When CdI2-type titanium dichloride is calculated with HSEsol, the theoretical VBM–CBM gap is 2.30 eV. We ran HSE06 with spin-orbit coupling on monoclinic KSb (P2_1/c, no. 14) (geometry: r2SCAN-rVV10) and found that its theoretical VBM–CBM gap is 1.18 eV. In the lab, it shows a band gap of 0.9 eV. We ran DD-r²SCANH with spin-orbit coupling on monoclinic lead sesquioxide (Pb2O3) (P2_1/c, no. 14) (at the r²SCAN equilibrium geometry) and found that its theoretical VBM–CBM gap is 2.27 eV. We ran mTASK on cubic scandium oxide (Ia-3, no. 206) (at the r²SCAN equilibrium geometry) and found that its theoretical VBM–CBM gap is 5.51 eV. As measured, it has a band gap of 5.7 eV. When orthorhombic calcium stannate is calculated with SCAN, the theoretical VBM–CBM gap is 3.21 eV. Measurements on CaSnO3 (Pnma) find a band gap of 4.6 eV (powder, diffuse reflectance). We ran PBE0 on Ba3Ho2P4S16 (Pbcn) (remark: 4f levels left out) and found that its theoretical VBM–CBM gap is 4.18 eV. When half-Heusler ZrNiSn (F-43m) is calculated with HSE06, corrected for spin-orbit coupling, the theoretical VBM–CBM gap is 0.59 eV. Measurements on it find a band gap of 0.5 eV (half-Heusler, single crystal, angle-resolved photoemission spectroscopy). When orthorhombic Ba3P3O10Cl (Pca2_1, no. 29) is calculated with revPBE, the theoretical VBM–CBM gap is 5.31 eV. When Sn2Ta2O7 (Fd-3m) (on the r2SCAN structure) is calculated with G0W0@r²SCAN, the theoretical VBM–CBM gap is 2.64 eV. When orthorhombic palladium disulfide (Pbca, no. 61) (geometry: r2SCAN-rVV10) is calculated with HSE06 with spin-orbit coupling, the theoretical VBM–CBM gap is 0.86 eV. Experimentally, PdS2 (Pbca) has a band gap of 0.7 eV. When alpha-sodium tetraborate is calculated with PBE0, the theoretical VBM–CBM gap is 7.13 eV. When berthierite (FeSb2S4) (Pnma, no. 62) is calculated with HSEsol, the theoretical VBM–CBM gap is 1.82 eV.